Simulation summary

Within DFT-LDA, cubic F6KNaZn2 in Fm-3m is found to have an average electron effective mass of 0.44 m₀.
Within r²SCAN, rhombohedral AsK4PZn in R3m (+3% [11-20] uniaxial strain, lateral dimensions fixed) is found to have an average electron effective mass of 0.28 m₀.
Within r²SCAN, monoclinic CdMnSe2 in Pm is found to have an average electron effective mass of 0.17 m₀.
orthorhombic CrO3Y in Pnma ((100) biaxial strain, ε = -1%) was studied in r²SCAN (remark: not the ground state; doubtful), where its average electron effective mass equals 1.60 m₀.
Ge2Bi2Se2Te3 in Cm was studied in GGA-PBE (remark: doubtful: the gap is so narrow that the bands may be inverted), where its average electron effective mass equals 0.16 m₀.
Within DFT-LDA, cubic Al4MgO8Zn in F-43m ((001) biaxial strain, ε = +2.25%) is found to have an average electron effective mass of 0.35 m₀.
In the lab, BiI (C2/m) shows an electron mass of 0.15 m_e (2.6e+18 carriers per cm³, in the basal plane, Shubnikov-de Haas cyclotron mass). Within revPBE+D3, beta-BiI in C2/m is found to have an average electron effective mass of 0.19 m₀.
tetragonal O6Pb2TiZr in P4/mmm was studied in r²SCAN (remark: doubtful), where its average electron effective mass equals 0.84 m₀.
rhombohedral HfO8SiZr2 in R-3m was studied in GGA-PBEsol, where its average electron effective mass equals 1.28 m₀.
Within GGA-PBE, monoclinic NaSi in C2/c (remark: doubtful) is found to have an average electron effective mass of 0.34 m₀.
Within GGA-PBEsol, rhombohedral AlLu2O6Sc in R-3 is found to have an average electron effective mass of 0.53 m₀.
Within GGA-PBE, orthorhombic LaO4Ta (biaxially strained by -3.6% in the (001) plane, cell otherwise fixed) (remark: doubtful) is found to have an average electron effective mass of 1.70 m₀.
w-BN in P6_3mc was studied in GGA-PBE, where its average electron effective mass equals 0.42 m₀.
orthorhombic Ge2Si in Imma (+1.5% [001]/[100] shear strain) was studied in GGA-PBEsol, where its average electron effective mass equals 0.19 m₀.
Within GGA-PBEsol, monoclinic GeO8Si3 in C2 (remark: doubtful) is found to have an average electron effective mass of 0.60 m₀.
NaLiNb2O6 in R3 (-2.4% uniaxial strain along [0001], other dimensions held) was studied in r²SCAN, where its average electron effective mass equals 1.47 m₀.